DFT results

Within Stillinger-Weber (force field), ordered HgS0.2Se0.8 (space group #160) is found to have a V/N of 27.5 Å³ per atom.
Within DFT (PBEsol), CdAu4La2Ge (space group #166) (+2.4% biaxial strain in the (10-10) plane, other dimensions held) (remark: doubtful: the k-mesh, or the interpolation on it, may be too coarse) is found to have a DOS near EF (about ±0.2 eV) of 0.484 states/eV per atom.
Within DFT (PBEsol), D022 tantalum trialuminide (at 4 GPa) is found to have a calculated band gap Eg of 0.00 eV. In experiments on TaAl3 (I4/mmm) at ambient pressure, the band gap is 0 eV (metallic, no gap).
AlTlMg10 (space group #5) (on the lattice of Mg10TlIn) was studied in r2SCAN meta-GGA, where its DOS near EF (about ±0.4 eV) equals 0.369 states/eV per atom.
L12 FeNi3 (space group #221) (at 5 GPa) was studied in MACE-MPA-0 (machine-learned potential) (remark: without LO-TO splitting), where its highest optical phonon frequency at Γ equals 285 cm^-1.
Within DFT (PBEsol), Al2CoIr (space group #123) is found to have a V/N of 12.3 Å³ per atom.
Within MACE-MPA-0 (machine-learned potential), Ni7PtSi8 (space group #8) (remark: without LO-TO splitting) is found to have a highest optical phonon frequency at Γ of 383 cm^-1.
Within DFT (PBE), ScMn6Sn4Ge2 (space group P6/mmm) is found to have a net magnetic moment μ of 0.93 μB/atom.
Al3Ga4As7 (space group #8) (Cm order with 52% unlike pairs) was studied in DFT (PBE), where its formation energy equals -0.40 eV per atom.
Tl-1201 (TlCuBa2O5) (+2% biaxial strain in the (001) plane) was studied in DFT (PBE), where its energy relative to the unstrained structure equals 5.348 meV/atom and its mean in-plane stress σ∥ (positive = tensile) equals 2.575 GPa.
RuNi (space group #166) (+2.4% biaxial strain in the (0001) plane) was studied in r2SCAN meta-GGA, where its V/N equals 12.7 Å³ per atom.
Within PET-OMAD-S (machine-learned potential), M'-yttrium orthotantalate (+2.4% biaxial strain in the (010) plane) is found to have an energy relative to the unstrained structure of 13.99 meV/atom and a mean in-plane stress σ∥ (positive = tensile) of 7.378 GPa.
SnTiSr2O6 (space group #123) (at 4 GPa) was studied in revPBE, where its calculated band gap Eg equals 2.99 eV.
Ge2ZrHfO6 (space group P4/mmm) was studied in DFT-LDA, where its orientationally averaged effective hole mass (harmonic average) equals 1.676 m₀.
Within r2SCAN meta-GGA, CsCl-type cobalt monosilicide is found to have a net magnetic moment μ of 0.46 μB/atom.
1T-stannic selenide (space group #164) was studied in PBE+D3(BJ), where its V/N equals 25.6 Å³ per atom. In experiments on it, the volume is 25.74 Å³/atom (diffraction).